Simulation summary

AsIrLaPRu (C222<sub>1</sub>) | hybrid DFT (HSE06) | computed energy band gap 0.00 eV
NbCo4Ge3 (I4/mmm) | optB86b-vdW+SOC | computed energy band gap 0.00 eV
ordered V<sub>3</sub>Al<sub>0.5</sub>Ga<sub>0.5</sub> (Amm2), on the lattice of Ta6AlGa | LAK | computed energy band gap 0.00 eV
TaZn<sub>7</sub> (Fm-3m), -1.5% uniaxial strain along [111] | optB88-vdW | density of states N(E) averaged over approximately E<sub>F</sub> ± 0.2 eV 0.295 states/eV per atom
TlInSe (C2/m) | hybrid DFT (HSE06) (remark: doubtful: it includes the strain energy of another functional's geometry) | E<sub>f</sub> -0.38 eV per atom
B13P2 (R-3m) | DFT (r2SCAN) | density of states N(E) averaged over approximately E<sub>F</sub> ± 0.4 eV 0.194 states/eV per atom
HfLuN<sub>2</sub> (R-3m) | mBEEF | E<sub>f</sub> -1.92 eV per atom
CoMnV<sub>6</sub> (Cmmm) | MACE-MPA-0 (machine-learned potential) | V/N 12.6 Å^3/atom
FePdPt<sub>4</sub> (P4/mmm), spins 120° spiral | DFT-PBEsol (remark: doubtful) | density of states N(E) averaged over approximately E<sub>F</sub> ± 0.4 eV 1.308 states/eV per atom | largest local magnetic moment (spin contribution) 2.844 μB | total energy with respect to the ferromagnetically initialised state 104.8 meV per Fe atom
AlGaSe<sub>4</sub>Zn (I-4) | optB86b-vdW | harmonic mean of the directional hole effective masses 0.361 m0
CrNb<sub>2</sub>Rh (P4/mmm) | PET-OMat-S (machine-learned potential) | V/N 15.6 Å^3/atom
melilite-type Ca<sub>2</sub>Ge<sub>2</sub>O<sub>7</sub>Zn | sX-LDA | computed direct band gap 4.746 eV
PdCo3Ni4Ge4 (P3m1) | DFT (r2SCAN) (remark: doubtful: the cells may be in different spin or electronic states, so their differences needn't come from the stated change) | density of states N(E) averaged over approximately E<sub>F</sub> ± 0.4 eV 0.734 states/eV per atom
L10 VIr (P4/mmm) | PBEsol+DMFT | largest paramagnetic-state d-shell local moment at long times 0.293 μB | largest instantaneous d-shell moment m<sub>inst</sub> 1.861 μB | quasiparticle mass renormalization 1.254
C<sub>2</sub>CoPu (Amm2), +1.5% biaxial strain in the (001) plane | PBEsol+SOC | density of states N(E) averaged over approximately E<sub>F</sub> ± 0.2 eV 1.440 states/eV per atom | largest local magnetic moment (spin contribution) 4.315 μB | largest absolute orbital contribution to an atom's magnetic moment 2.532 μB
C<sub>26</sub>H<sub>18</sub>Se<sub>2</sub> (P-1) | rVV10 (remark: doubtful: the cell isn't fully relaxed) | V/N 10.4 Å^3/atom [lab value: volume 11.06 Å³/atom (292 K, diffraction)]
AlCo<sub>2</sub>Rh<sub>2</sub>Ti<sub>2</sub>Zn (P-4m2), P-4m2 order with 33% unlike pairs | MS-B86bl (remark: doubtful: it includes the strain energy of another functional's geometry) | ΔE relative to the P-4m2 ordered structure (100% unlike pairs) 64.89 meV atom⁻¹
As2Se3 (C2/m) | DFT (r2SCAN) | computed direct band gap 0.806 eV [lab value: As2Se3 (phase not stated): smallest direct gap 2.2 eV (single crystal, optical absorption and photoconduction)]
CaAl2S4 (I422) | MACE-MPA-0 (machine-learned potential) | minimum optical phonon frequency ω<sub>min</sub> at the Γ point (imaginary modes negative) 71.50 cm-1
F<sub>5</sub>In<sub>2</sub>Pd (P4/mmm), +2% biaxial strain in the (001) plane | PET-OMat-S (machine-learned potential) | strain energy per atom 1.602 meV atom⁻¹ | direction-averaged in-plane stress σ<sub>ip</sub> (positive for tension) 0.623 GPa
BrCl<sub>3</sub>Cs<sub>2</sub>Yb (Cmme) | DFT-PBEsol (remark: doubtful) | harmonic mean of the directional hole effective masses 1.200 m0
CrB3 (R-3m) | DFT-PBEsol | E<sub>f</sub> -0.34 eV per atom
BaH<sub>6</sub>Te (C2) | PET-MAD-S 1.6 (machine-learned potential) | K<sub>0</sub> 19 GPa
Mg2Ni2Si3 (C2/m) | WC (remark: doubtful: it includes the strain energy of another functional's geometry) | E<sub>f</sub> -0.40 eV per atom